LiMoC2 (R-3m), (11-20) surface, 4.6 Å film | DFT (PBEsol) | work function Φ 4.77 eV
Ga4Se3S (P3m1), neutral S-on-Se antisite (site 2 of 3), 32-atom cell | HSE06@PBE | calculated max. energy gap near EF 1.687 eV | calculated energy gap between occupied and unoccupied states 1.687 eV
CaPbTi₂O₆ (Pmm2, no. 25) | MACE-MPA-0 (machine-learned potential) (remark: doubtful: it relaxed to a cell whose proportions differ from the given one's by over 8%) | cell volume per atom 13.8 Å³/atom
ordered ZnSe₀.₄Te₀.₆ (R3m, no. 160) | PET-MAD-S 1.6 (machine-learned potential) | modulus of rigidity (Hill average) 26.72 GPa | VRH Young's modulus 68.34 GPa | elastic constant C11 91.47 GPa | elastic constant C12 33.18 GPa | elastic constant C13 28.24 GPa | elastic constant C33 100.9 GPa
ZrGeS₃Se (P3m1, no. 156), phosphorus substitutional on sulfur (site 2 of 3), doped with 8.33% phosphorus | PBE+D3(BJ) | density of states within about 0.4 eV of the Fermi energy 0.238 states/eV per atom
iron (Fe) (Fm-3m, no. 225), (111) face, d_slab = 7.9 Å | DFT (PBEsol) (remark: doubtful) | work function Φ 5.30 eV [observed: Fe (Im-3m): work function 4.3 eV (single crystal, (111) face)]
In₇P₅As₂ (R3m, no. 160) | PET-OMat-S (machine-learned potential) | elastic constant C44 25.66 GPa | ν_VRH 0.273 | HV (empirical estimate) 4.430 GPa
(10-10)-oriented MnNbAs₂ surface (P-3m1, no. 164), d_slab = 9.3 Å | DFT (PBE) | density of states within about 0.2 eV of the Fermi energy 0.746 states/eV per atom | spin polarization near EF -33.75 % | maximum local spin moment 3.289 Bohr magnetons
cubic perovskite SrNbO₃ | DFT (PBEsol) | cell volume per atom 13.0 Å³/atom [observed: SrNbO3 (Pnma): volume 13.07 Å³/atom (diffraction)]
ScInN2 (P3m1) | DFT (PBEsol) | lowest ω_opt(Γ) (< 0 if imaginary) 121.5 cm-1 | average electronic part of the relative permittivity 6.931
TiNbCN (P3m1) | DFT-LDA | lattice parameter a 2.988 Å | lattice parameter c 5.187 Å
VWN₂ (Imm2, no. 44) | MACE-MPA-0 (machine-learned potential) | formation energy from the elements -0.62 eV/atom
(110)-oriented InCo surface (Pm-3m, no. 221), d_slab = 17.4 Å | PET-OMat-S (machine-learned potential) | surface formation energy 1.02 J m⁻²
ordered Mg₀.₂₅Cd₀.₇₅O (Cm, no. 8) | DFT (PBE) | lattice parameter a 12.95 Å | b lattice parameter 3.545 Å | lattice parameter c 6.182 Å | ρ_calc 5.651 g/cm^3 | ⟨dNN⟩ 2.106 Å | lattice angle β of the conventional cell 118.2 degrees
SnSiO4 (Cmmm), (010) surface, 9.7 Å film | LAK | ionization potential 7.27 eV
fcc titanium | DFT (PBE) | lattice parameter a 4.109 Å [observed: Ti (fcc, Fm-3m): a = 4.02 Å (film, nanostructure, nanocrystalline, initial growth stage, ion-beam sputtered)]
Pd₆GeSi₂ (P3, no. 143), neutral silicon vacancy (site 1 of 2), 27-atom host supercell | DFT (PBE) | density of states within about 0.4 eV of the Fermi energy 0.350 states/eV per atom
ordered Sr₀.₅Ca₀.₅RuO₃ (I-42m, no. 121) | r2SCAN meta-GGA | density of states within about 0.4 eV of the Fermi energy 0.291 states/eV per atom | spin polarization near EF -81.26 % | maximum local spin moment 1.110 Bohr magnetons
wurtzite aluminum arsenide | DFT (PBEsol) | cell volume per atom 22.9 Å³/atom [observed: AlAs (F-43m): volume 22.67 Å³/atom (diffraction)]
(110)-oriented AuCu₂Sn₃ surface (C2/m, no. 12), d_slab = 8.2 Å | DFT (PBEsol) | ⟨dNN⟩ 2.600 Å | film thickness (nucleus to nucleus) 7.343 Å | shortest interatomic distance 2.479 Å
ordered NiP₀.₅As₀.₅ (P-6m2, no. 187) | DFT (PBE) (remark: doubtful: it includes the strain energy of another functional's geometry) | formation energy from the elements -0.25 eV/atom
LaNiBN (P4/nmm, no. 129) | MACE-MPA-0 (machine-learned potential) | cell volume per atom 13.2 Å³/atom [observed: volume 13.29 Å³/atom (diffraction)]
D022 TaAl3 (I4/mmm) | DFT (PBEsol) | formation energy from the elements -0.32 eV/atom [observed: formation enthalpy -26.1 kcal/mol (298 K)]
beta-brass (CuZn) (Pm-3m, no. 221), (110) face, d_slab = 6.2 Å | PBE+D3(BJ) | work function Φ 4.55 eV
HfTa₂C₃ (P-3m1, no. 164) | PET-OMat-S (machine-learned potential) | modulus of rigidity (Hill average) 189.4 GPa | VRH Young's modulus 464.1 GPa | elastic constant C11 520.1 GPa | elastic constant C12 145.2 GPa | elastic constant C13 176.5 GPa | elastic constant C33 493.3 GPa
fluorite cadmium(II) fluoride (Fm-3m, no. 225) | PBEsol0 | calculated band-gap energy 5.78 eV [observed: band gap 8.0 eV (cubic fluorite)]
ordered Ga₀.₅Al₀.₅Te, neutral gallium on the tellurium site (next to 3 Ga) in a sheet, 36-atom simulation cell, biaxially strained in-plane by -0.8% | DFT (PBEsol) | thickness d from the bottommost to the topmost atom 5.172 Å | mean radial displacement of the defect's first coordination shell (positive outward) 0.102 Å | max. displacement of host atoms 0.146 Å
SrMgF4 (P4/mmm) | HSE03 | calculated band-gap energy 7.68 eV
CuSn₃O₄, 2D slab | PBE+D3 (remark: doubtful) | work function Φ 4.51 eV
HfTiN2 (P2/m), neutral N vacancy (site 2 of 4), 24-atom cell | rev-vdW-DF2 | density of states within about 0.4 eV of the Fermi energy 0.385 states/eV per atom
(100)-oriented ordered Ta₀.₂₅Nb₀.₇₅N surface (Imm2, no. 44), d_slab = 7.4 Å | DFT (PBEsol) | surface formation energy 2.93 J m⁻²
ordered Al₀.₄In₀.₄Ga₀.₂P (Pm, no. 6) | MACE-MPA-0+D3(BJ) (machine-learned potential) | cell volume per atom 22.4 Å³/atom